First-principles data

The (010) surface of YScInN3 (Imm2) (4.7 Å film) was studied in DFT (PBEsol), where its CBM depth below vacuum equals 2.31 eV.
Within DFT (PBEsol), GaAlO3 (R-3, #148) is found to have a calculated direct band gap of 4.189 eV. In experiments on GaAlO3 (alloy, R-3c), the band gap is 6.45 eV (film, XPS energy-loss onset).
Within r2SCAN meta-GGA, InAl5Y2 (I4/mmm, #139) is found to have a formation energy from the elements of -0.43 eV/atom.
The (110) surface of Cs2NaScF6 (Fm-3m) (9.1 Å film) was studied in DFT-LDA, where its average distance from each atom to its closest neighbor equals 2.190 Å, its z_max − z_min of the slab's atomic positions equals 8.633 Å and its shortest interatomic contact equals 1.922 Å.
Within DFT (PBEsol), B substituting for Si (site 4 of 5) in SiGe (Cm) (1 in 15) is found to have a unit-cell edge length a of 6.741 Å, a length of lattice vector b of 3.895 Å, a unit-cell parameter c of 15.99 Å, a ⟨d_NN⟩ (dopant site, 4-fold coordination) of 2.089 Å and a relative change in volume per atom of -3.074 %.
A sheet of CdBiO2Cl (P21/m) (1 layer) was studied in PBE+D3, where its calculated E_gap equals 3.17 eV.
In2Li2RbCs3Cl12 (R3m, #160) was studied in vdW-DF, where its electron effective mass equals 0.86 m_e.
Within r2SCAN meta-GGA, a neutral B-on-Ni antisite in LaNiBN (P4/nmm) (32-atom cell) is found to have a density of states within about 0.4 eV of the Fermi energy of 0.340 states/eV per atom.
ScLaBiFeO6 (R3) was studied in DFT (PBEsol) (remark: not the ground state), where its elastic stiffness constant C44 equals 53.50 GPa, its highest Γ-point phonon frequency of the simulation cell equals 656.5 cm⁻¹, its highest spin magnetic moment among all atomic sites equals 3.670 μB, its ν (Hill average) equals 0.293, its longitudinal wave velocity of the polycrystalline aggregate equals 5.273 km s⁻¹ and its aggregate shear-wave velocity V_S equals 2.851 km s⁻¹.
A (0 1 0) slab of SnGeSeTe (Cm, #8) (8.4 Å slab) was studied in DFT (PBE), where its CBM depth below vacuum equals 3.96 eV.
In3NPAs (Imm2, #44) was studied in DFT (PBEsol) (remark: without LO-TO splitting), where its maximum zone-center phonon frequency (no LO-TO splitting) equals 398 cm⁻¹.
A sheet of WNbS4 was studied in MACE-MPA-0 (machine-learned potential), where its formation energy from the elements equals -0.93 eV/atom.
GaInNAs (R3m, #160) was studied in r2SCAN meta-GGA, where its density of states within about 0.2 eV of the Fermi energy equals 0.223 states/eV per atom.
A neutral Cu vacancy in RhCuAl4 (I422) (24-atom cell, from the pure elements) was studied in PW91 (remark: doubtful: it includes the strain energy of another functional's geometry), where its defect formation energy equals 1.05 eV.
The neutral Vac_N defect in WC-type NbN (36-atom supercell, Nb-rich conditions) was studied in PET-OMat-S (machine-learned potential), where its defect formation energy equals 1.31 eV.
AlNb2C MAX phase (P63/mmc, #194) was studied in r2SCAN meta-GGA, where its density of states within about 0.4 eV of the Fermi energy equals 0.339 states/eV per atom.
Within DFT (PBEsol), the Ga_Si defect in wurtzite SiC (12.5% Ga doping) is found to have a unit-cell edge length a of 3.100 Å and a unit-cell parameter c of 5.130 Å.
Within TPSS, the neutral Ge_i defect in SnMg2GeO6 (R3, #146) (40-atom simulation cell) is found to have a calculated maximum bandgap in the neighbourhood of the Fermi energy of 1.833 eV and a calculated energy of the lowest unoccupied state relative to the highest occupied state of 1.833 eV.
Within DFT (PBEsol), a (1 1 0) slab of tetragonal SnP (5.4 Å slab) is found to have a work function Φ of 4.64 eV.
The B_Si defect in rutile-type SiO2 (1 in every 8 substituted) was studied in DFT (PBE) (remark: doubtful: it includes the strain energy of another functional's geometry), where its substitutional energy equals 4.77 eV.
Within r2SCAN meta-GGA, a (0 1 0) slab of InScN2 (Pmmn, #59) (4.6 Å slab) is found to have an average distance from each atom to its closest neighbor of 2.217 Å, a z_max − z_min of the slab's atomic positions of 2.409 Å and a shortest interatomic contact of 2.149 Å.
Sn3GeO8 (P2/m, #10) was studied in DFT (PBEsol), where its cell volume per atom equals 11.5 Å³ per atom.
Within WC, LuN (Fm-3m, #225) is found to have a cell volume per atom of 13.1 Å³ per atom. When it is measured, the volume is 13.53 Å³/atom (diffraction).
rock-salt BaSe (Fm-3m, #225) was studied in DFT (PBEsol), where its cell volume per atom equals 35.6 Å³ per atom. Experiment gives BaSe (Fm-3m) a volume of 35.94 Å³/atom (diffraction).
The neutral In_As defect (next to 1 Al and 3 In) in AlIn3P2As2 (R3m, #160) (32-site supercell, all Δμ = 0 relative to the elemental phases) was studied in DFT (PBE) (remark: doubtful), where its defect formation energy equals 2.19 eV.
The Ga_Hg defect (next to 4 S) in Hg2Cd4S3Se3 (P3m1, #156) (16.7% Ga doping) was studied in DFT (PBEsol) (remark: doubtful: the moment doesn't fit the electron count, so bands are partly filled on this k-mesh), where its calculated energy of the lowest unoccupied state relative to the highest occupied state equals 0.000 eV.
The O_F defect in CaF2 (Fm-3m, #225) (1 in every 32 substituted) was studied in DFT (PBEsol), where its net μ_spin per cell equals 1 μB.
Within DFT (PBEsol), a (11-20) slab of ZnSiN2 (R3m, #160) (6.1 Å slab) is found to have a surface energy of 1.27 J/m².
PdPtSi2 (Pmc21, #26) was studied in DFT (PBEsol), where its density of states within about 0.2 eV of the Fermi energy equals 0.241 states/eV per atom.
Within PET-OMat-S (machine-learned potential), AgCoAs4 (P21/c, #14) is found to have a formation energy from the elements of -0.01 eV/atom.
MoWSi4 (Cmmm, #65) was studied in r2SCAN meta-GGA, where its cell volume per atom equals 13.4 Å³ per atom.
ZrN (Immm, #71) was studied in DFT (PBEsol), where its cell volume per atom equals 11.8 Å³ per atom. In experiments on ZrN (Fm-3m), the volume is 11.99 Å³/atom (diffraction).